In the lab, YF3 (Pnma) shows a = 6.354, b = 6.854, c = 4.395 Å (diffraction, on the paper's own axes). When yttrium trifluoride (YF3) (No. 62) is calculated with DFT (PBE), the unit-cell parameter a is 6.193 Å, the b lattice parameter is 6.921 Å and the unit-cell edge length c is 4.821 Å.
When the (001) face of monoclinic zirconium oxide (film thickness 10.4 Å) is calculated with DFT (PBEsol), the ⟨dNN⟩ is 2.016 Å, the film thickness measured between the outermost atomic centers is 9.958 Å and the closest atom–atom distance is 1.964 Å.
When HfO2 (phase not stated) is measured, the electron affinity is 2.7 eV. We ran HSE06@PBE on the (010) face of m-hafnium dioxide (film thickness 7.7 Å) and found that its CBM depth below vacuum is 1.56 eV.
We ran DFT (PBEsol) on the (110) face of fcc calcium (No. 225) (film thickness 9.6 Å) and found that its specific surface energy is 0.59 J/m².
When YInGa3Al3N8 (No. 6) is calculated with PET-OMat-S (machine-learned potential), the formation enthalpy is -0.83 eV atom⁻¹.
When the (100) face of EuPd2Si2 (No. 139) (film thickness 4.2 Å) is calculated with DFT (PBEsol), the specific surface energy is 1.42 J/m².
When Zn3SeTe2 (Cm) is calculated with DFT (PBEsol), the G_VRH is 24.52 GPa, the Young's modulus E in the Hill approximation is 63.88 GPa and the Poisson's ratio (Voigt–Reuss–Hill average) is 0.302.
When the (001) face of orthorhombic diiron nitride (film thickness 4.7 Å) is calculated with DFT (PBE), the magnetization M is 1.17 μ_B/atom.
When the (101) surface of WMoSi4 (P4/mmm) (8.9 Å film) is calculated with PW91, the mean density of states in a window of roughly ±0.2 eV centred on EF is 0.471 states/eV per atom.
When NaCl-type calcium telluride is calculated with DFT (PBEsol), the longitudinal acoustic velocity (polycrystalline average) is 4.088 km/s, the transverse acoustic velocity vT in polycrystalline form is 2.387 km/s and the elastic Debye temperature θD is 250.2 K.
We ran DFT (PBEsol) on GeSiO4 (No. 109) and found that its cell volume per atom is 8.6 A^3/atom.
We ran DFT (PBE) on a neutral v_H center (next to 1 Ce, 10 H and 3 Y) in Y2CeH9 (No. 164) (supercell of 36 atoms) and found that its largest local magnetic moment (spin contribution) is 0.806 Bohr magnetons.
When CsPbBr3 (I4/mcm) is calculated with PBE+D3 (remark: doubtful: it includes the strain energy of another functional's geometry), the formation enthalpy is -1.68 eV atom⁻¹.
We ran DFT (PBEsol) on a (100)-cut slab of Pt2GeSi (thickness ≈ 10 Å, indexed as {110} in the underlying tetragonal cell, Ti substituted for the outermost Ge) and found that its computed energy gap is 0.00 eV.
When an Y_Zr center (site 2 of 2) in HfZr3O8 (No. 38) (on 1 of 6 sublattice sites) is calculated with rVV10, the computed max. energy gap near EF is 4.184 eV and the computed occupied-unoccupied gap is 0.000 eV.
When a neutral H_i center in SiGe (No. 6) (32-atom supercell, Ge-rich conditions) is calculated with DFT (PBE), the formation energy is 1.44 eV.
We ran DFT (PBE) on the (100) face of MgAg3 (No. 139) (film thickness 4.1 Å) (remark: doubtful) and found that its mean density of states in a window of roughly ±0.2 eV centred on EF is 0.359 states/eV per atom.
When a (110)-cut slab of Au2Al (about 9 Å thick, with beryllium in place of the outermost aluminum) is calculated with DFT (PBEsol) (remark: doubtful), the mean density of states in a window of roughly ±0.2 eV centred on EF is 0.304 states/eV per atom.
When MgCd2ZnTe4 (Cm) is calculated with PET-OMat-S (machine-learned potential), the lowest zone-center optical phonon frequency (negative if imaginary) is 31.43 1/cm.
We ran DFT-LDA on D022 TiAl3 (I4/mmm) and found that its mean density of states in a window of roughly ±0.4 eV centred on EF is 0.433 states/eV per atom.
In the lab, undoped Si (diamond-type) shows a band gap of 1.1 eV (indirect). When a C_Si center (site 4 of 4) in silicon (Si) (No. 2) (on 1 of 32 sublattice sites) is calculated with DFT (PBE), the computed max. energy gap near EF is 0.325 eV and the computed occupied-unoccupied gap is 0.325 eV.
As measured, Te (hexagonal, P3121) has a work function of 4.95 eV. When the (0001) face of t-tellurium (film thickness 15.9 Å) is calculated with PBEsol+D3, the E_vac − EF is 4.43 eV.
We ran DFT (PBE) on the (010) face of CdHg2Zn3Se6 (No. 8) (film thickness 12.7 Å) and found that its VBM depth below vacuum is 5.59 eV.
When GeHfSiN4 (Pm) is calculated with DFT (PBEsol), the mean separation ⟨d⟩ between silicon and its 4 closest neighbors is 1.783 Å and the mean separation ⟨d⟩ between hafnium and its 4 closest neighbors is 2.044 Å.
We ran DFT (PBE) on In4Al4P4Sb3As (No. 160) and found that its unit-cell parameter a is 8.540 Å and its unit-cell edge length c is 20.78 Å.
We ran DFT-LDA on Sc2Al3InN6 (No. 12) (remark: doubtful: it includes the strain energy of another functional's geometry) and found that its energy relative to the composition-weighted average of Sc5InN6 and Al5InN6 in their C2/m forms is 138.3 meV per atom.
When the (001) face of CoNi2Si6 (No. 71) (film thickness 22.6 Å) is calculated with DFT (PBEsol), the E_vac − EF is 4.87 eV.
We ran hybrid DFT (HSE06) on Cl substituting for S in WMoSTe3 (P3m1) (under +2.4% of biaxial strain in the (0001) plane (on the ordered crystal's own axes), 1 in 4) and found that its largest local magnetic moment (spin contribution) is 1.032 Bohr magnetons.
When a sheet of monoclinic GaTe (C2/m) (2 layers) is calculated with PBE+D3(BJ) (remark: doubtful: the k-mesh, or the interpolation on it, may be too coarse), the energy of cleavage is 0.55 J/m².
We ran DFT (PBE) on a Fe_Co center in VCoSi (No. 216) (on 1 of 16 sublattice sites) and found that its computed max. energy gap near EF is 0.456 eV and its computed occupied-unoccupied gap is 0.000 eV.
We ran DFT (PBE) on the (010) face of Ca2AgZn (No. 38) (film thickness 4.0 Å) (remark: doubtful: it includes the strain energy of another functional's geometry) and found that its specific surface energy is 0.86 J/m².
When a (001) film of RbBH4 (about 10 Å thick (on the ordered crystal's own axes), with F for the outermost H) is calculated with revPBE, the CBM depth below vacuum is 0.94 eV.